Crystal & Space group & Theory & V/N [Å³/atom] & lab value \\
\hline
rhombohedral HgZnSeTe & R3m & SevenNet-l3i5 (machine-learned potential) & 30.0 & - \\
tetragonal AlIn & P4/mmm & PET-MAD-S 1.6 (machine-learned potential) & 20.8 & - \\
trigonal WSSe & P-3m1 & PET-OMat-S+D3(BJ) (machine-learned potential) & 18.8 & - \\
tetragonal Rb2KAsCl5F & I4mm & SevenNet-l3i5+D3(BJ) (machine-learned potential) & 29.1 & - \\
zinc-blende GaP & F-43m & DFT-PBE & 20.9 & volume = 20.24 Å³/atom (diffraction) \\
trigonal HfTiMo2S4Te4 & P3m1 & PBE+D3(BJ) & 21.8 & - \\
tetragonal CdTeMoO6 & P-421m & rev-vdW-DF2 & 14.1 & volume = 14.05 Å³/atom (diffraction) \\
2H-silicon carbide & P63mc & DFT-PBE & 10.6 & volume = 10.34 Å³/atom (diffraction) \\
orthorhombic Ga2AlAs3 & Imm2 & DFT-PBE & 23.9 & - \\
orthorhombic InAlN2 & Pmn21 & PBE+D3(BJ) & 12.7 & - \\
fcc copper & - & DFT (LDA) & 10.9 & volume = 11.81 Å³/atom (diffraction) \\
titanium dioxide(B) & C2/m & SevenNet-l3i5 (machine-learned potential) & 12.2 & TiO2 (P42/mnm): volume = 10.39 Å³/atom (diffraction) \\
tetragonal LaNiBN & P4/nmm & DFT-PBE & 13.1 & volume = 13.29 Å³/atom (diffraction) \\
hexagonal Mn3Sn & P63/mmc & DFT-PBEsol & 13.3 & - \\
TiWO5 & Pmm2 & DFT-PBE & 12.2 & - \\
monoclinic In2GaAl3Sb6 & C2 & PET-OMat-S+D3(BJ) (machine-learned potential) & 30.9 & - \\